Computed values

TaNbC (P3m1), on the lattice of TaNbN
functional: r2SCAN
phonon-limited resistivity at 300 K: 16.3 μΩ cm

SrGa2 (strontium digallide) (P6/mmm)
functional: PBEsol
bulk modulus: 47 GPa

Ta2GeSi3 (P4mm)
functional: r2SCAN
formation energy: -0.30 eV/atom

AlB2-type yttrium diboride (P6/mmm)
functional: PBE
resistivity times mean free path, ρλ (in the basal plane): 10.49 10⁻¹⁶ Ω m²
resistivity times mean free path, ρλ (along c): 14.41 10⁻¹⁶ Ω m²

cubic Laves phase SrPd2
functional: LDA
volume: 19.0 Å³/atom
experiment: volume 19.77 Å³/atom (diffraction)

Sc2AlN3 (I4/mmm), +4.5% [001] uniaxial strain, lateral dimensions fixed
functional: PBEsol
theoretical smallest direct gap: 0.406 eV

Ga3AlP4 (P-43m), cell parameters taken from Ga3AlAs4
functional: PBEsol
theoretical band gap: 1.13 eV

zinc-blende aluminium arsenide (F-43m), uniaxial strain ∥ [001]: -1%
functional: PBEsol
hole mass (harmonic mean over directions): 0.227 m_e
shear modulus (Hill average): 39.59 GPa
Young's modulus (Hill average): 100.7 GPa
energy relative to the unstrained cell: 0.518 meV/atom
uniaxial stress, positive in tension: -0.702 GPa
experiment: unstrained AlAs (F-43m): shear modulus 44 GPa, Young's modulus 116 GPa

LaIn3 (Pm-3m)
functional: LDA
volume: 25.1 Å³/atom

TaNbN (P3m1)
functional: PBEsol
resistivity times mean free path, ρλ (mean over directions): 10.27 10⁻¹⁶ Ω m²
resistivity times mean free path, ρλ (in the basal plane): 10.68 10⁻¹⁶ Ω m²
resistivity times mean free path, ρλ (along c): 9.531 10⁻¹⁶ Ω m²
Poisson's ratio (Hill average): 0.290
longitudinal speed of sound in a polycrystal: 6.099 km/s
transverse speed of sound in a polycrystal: 3.314 km/s

beta-LiAl (Fd-3m)
functional: PBEsol
remark: doubtful
phonon-limited resistivity at 300 K: 34.8 μΩ cm
experiment: resistivity 10 μΩ cm (NaTl type, approximate value)

rutile magnesium difluoride (P4_2/mnm)
functional: PBEsol
theoretical smallest direct gap: 6.871 eV
experiment: band gap 12.2 eV

ZrNbCN (I4_1md)
functional: LDA
density of states within about 0.2 eV of the Fermi level: 0.324 states/eV per atom

antifluorite Na2S (Fm-3m)
functional: GW (G₀W₀@PBE)
theoretical smallest direct gap: 4.282 eV

Zn2SSe (P3m1), (0001) biaxial strain, ε = -1%
functional: PBEsol
strain normal to the (0001) plane: 0.632 %

B1 scandium monoselenide
functional: optB88-vdW
theoretical band gap: 0.00 eV